RbZn4P3 [R-3m], on the lattice of KZn4P3 / M06 / computed band gap: 1.68 eV
KLiCdS2 [I-4m2] / DFT-PBEsol / lowest optical phonon at the zone centre (negative if imaginary): 58.73 cm⁻¹ / mean electronic relative permittivity: 4.635 / long-wavelength refractive index (mean over directions): 2.153
Cd2MgZn3S6 [P1] / DFT-PBEsol / volume: 21.4 Å³ per atom
orthorhombic Cu$_{2}$CdGeS$_{2}$Se$_{2}$ [Fmm2, no. 42], biaxially strained by -1.2% in the (001) plane / r²SCAN+rVV10 / computed band gap: 0.48 eV
hexagonal TaRu$_{3}$ [P6$_{3}$/mmc, no. 194] / DFT-HSE06 / formation energy: -0.26 eV per atom
monoclinic Ga$_{2}$Si$_{2}$O$_{7}$ [C2/m, no. 12] / DFT-PBEsol / transverse speed of sound in a polycrystal: 3.690 km/s / elastic Debye temperature: 565.8 K
monoclinic GaAlSe$_{3}$ [Cc, no. 9] / ωB97X / computed band gap: 6.67 eV
tetragonal AGSe [P4$_{2}$/m, no. 84] / DFT-r2SCAN / formation energy: -0.45 eV per atom; vs experiment: AgGaSe2 (I-42d): formation enthalpy -239.4 kJ/mol, or -0.6203 eV/atom (298 K, EMF)
hexagonal ordered GaTe$_{0.5}$S$_{0.5}$ [P6$_{3}$mc, no. 186], biaxially strained by +0.8% in the (0001) plane / MACE-MPA-0+D3(BJ) (machine-learned potential) / energy relative to the unstrained cell: 0.723 meV/atom / mean in-plane stress, positive in tension: 0.559 GPa
tetragonal cobalt disilicide [P4/mmm, no. 123] / OFR2 / volume: 12.3 Å³ per atom; vs experiment: CoSi2 (Fm-3m): volume 12.87 Å³/atom (diffraction)
monoclinic BeCdSe$_{2}$ [Cm, no. 8], -2.25% biaxial strain in (010), no Poisson relaxation / PET-OMat-S (machine-learned potential) / energy relative to the unstrained cell: 10.57 meV/atom / mean in-plane stress, positive in tension: -3.457 GPa
tetragonal NbWGe$_{2}$Si$_{2}$ [P4mm, no. 99] / PET-OMAD-S (machine-learned potential) / bulk modulus: 172 GPa
TiMo$_{2}$AlC$_{2}$ MAX phase / DFT-PBEsol / formation energy: -0.54 eV per atom
tetragonal Li$_{2}$TlAlSe$_{4}$ [I-4, no. 82] / PBEsol+D3(BJ) / computed band gap: 1.62 eV
MgCdZn2S4 [I-42m], +1.5% uniaxial strain along [110], other dimensions held / DFT-PBEsol / lowest optical phonon at the zone centre (negative if imaginary): 74.90 cm⁻¹ / mean electronic relative permittivity: 5.594 / long-wavelength refractive index (mean over directions): 2.365
triclinic MgCdGe$_{2}$P$_{3}$As [P1, no. 1] / vdW-DF3-opt1 / electron effective mass: 0.09 electron masses
tetragonal SrMgSF$_{2}$ [P4mm, no. 99] / DFT-r2SCAN (remark: without LO-TO splitting) / highest zone-center phonon: 391 cm⁻¹
tetragonal LiLa$_{2}$AuO$_{2}$Te$_{2}$ [P-4m2, no. 115], biaxially strained by -0.75% in the (001) plane / DFT-r2SCAN / strain normal to the (001) plane: 0.869 %
HfZrMoRh [F-43m] / DFT-HSE06 / formation energy: -0.56 eV per atom
rhombohedral KAgF$_{6}$ [R-3m, no. 166], at a pressure of 3 GPa / DFT (LDA) / static dielectric constant: 5.2
monoclinic Ga$_{3}$AlN$_{3}$As [Pm, no. 6], with the lattice vectors of In$_{3}$AlN$_{3}$As / DFT-r2SCAN / lowest optical phonon at the zone centre (negative if imaginary): 90.92 cm⁻¹
monoclinic InAl$_{7}$N$_{5}$P$_{3}$ [Pm, no. 6] / TM / formation energy: -0.67 eV per atom
cubic PdSnTe [F-43m, no. 216] / DFT-r2SCAN / volume: 24.7 Å³ per atom
tetragonal SrC2 [I4/mmm], -4.5% biaxial strain in the (001) plane / DFT-HSE06 / lattice constant a: 3.926 Å / lattice constant c: 6.853 Å / density: 3.510 g/cm³ / mean distance to the nearest neighbour: 1.767 Å / shortest distance from C to its first shell of neighbours: 1.250 Å / longest distance from C to its first shell of neighbours: 1.250 Å; vs experiment: unstrained SrC2 (CaC2 type, I4/mmm): a = 4.12, c = 6.72 Å; unstrained SrC2 (I4/mmm): density 3.285 g/cm³ (X-ray)
tetragonal ordered AlP$_{0.5}$As$_{0.5}$ [I-42d, no. 122] / PBE0 / computed band gap: 2.81 eV
tetragonal mercury(II) oxide [I4/m, no. 87] / mBEEF (remark: doubtful: it relaxed to a cell whose proportions differ from the given one's by over 8%) / volume: 21.4 Å³ per atom; vs experiment: HgO (Imm2): volume 16.13 Å³/atom (diffraction)
kesterite CZGS [I-4, no. 82], +3% biaxial strain in (110), no Poisson relaxation / DFT-PBEsol / computed smallest direct gap: 0.379 eV; vs experiment: unstrained Cu2ZnGeS4 (I-4): band gap 2.25 eV (single crystal, spectroscopic ellipsometry at room temperature)
BaMn2PAs [I4mm] / DFT-PBEsol / lattice constant a: 3.789 Å / lattice constant c: 12.92 Å / density: 6.324 g/cm³ / mean distance to the nearest neighbour: 2.476 Å
monoclinic Li$_{2}$AlIrO$_{4}$ [P2/m, no. 10], biaxially strained by +1% in the (100) plane / DFT-r2SCAN / lowest optical phonon at the zone centre (negative if imaginary): 120.2 cm⁻¹ / mean electronic relative permittivity: 4.173 / long-wavelength refractive index (mean over directions): 2.043
trigonal SrRhO$_{6}$I [P312, no. 149] / DFT-HSE06 (remark: without LO-TO splitting) / highest zone-center phonon: 702 cm⁻¹
orthorhombic Ba$_{2}$Zn$_{2}$Al [Immm, no. 71], with the lattice vectors of Sr$_{2}$Zn$_{2}$Al / DFT-PBEsol / density of states within about 0.2 eV of the Fermi level: 0.749 states/eV per atom
orthorhombic Zr$_{2}$TiCu$_{2}$In$_{3}$ [Amm2, no. 38] / DFT-r2SCAN / density of states within about 0.2 eV of the Fermi level: 0.534 states/eV per atom / spin polarisation near the Fermi level: -17.04 % / largest spin moment on one atom: 0.604 μB